C3H15Mo3N3S4 (P-1): calculated and measured properties

Volume. Calculations give 10.8 Å³/atom with r²SCAN+rVV10. In the lab it is 11.07 Å³/atom (173 K, diffraction).